L12 Pt3Sn by DFT (LDA) => average volume per atom 15.8 Å3/atom; vs measured: volume 16.00 Å³/atom (diffraction)
Zr2Fe2GeSi in P-6 by DFT-r2SCAN => average volume per atom 15.7 Å3/atom
CsNiCuAs2 in P4/nmm by DFT-r2SCAN => average volume per atom 23.5 Å3/atom
Sr3Sc2O5Te in P4/mmm by r2SCAN+rVV10 => average volume per atom 17.1 Å3/atom
WSi2 in Fddd by DFT-r2SCAN => average volume per atom 13.4 Å3/atom; vs measured: WSi2 (I4/mmm): volume 13.48 Å³/atom (diffraction)
CsBa7Ir12O38 in R3 by DFT-r2SCAN => average volume per atom 14.6 Å3/atom
Mg9W12(OH)2S24Br16 in P3 by DFT-r2SCAN => average volume per atom 22.3 Å3/atom
RbKBa3Hf2O5ClF5 in P4/nmm by r2SCAN+rVV10 => average volume per atom 17.5 Å3/atom
CsPd4As2 in Cmmm by DFT-r2SCAN => average volume per atom 22.1 Å3/atom
CdZrSn5O13 in C2/m by DFT-HSE06 => average volume per atom 12.5 Å3/atom
Be4Si4SbAs7 in P1 by DFT-r2SCAN => average volume per atom 19.6 Å3/atom
Pb8Tb18RuI18 in P-3m1 by r2SCAN+rVV10 => average volume per atom 34.9 Å3/atom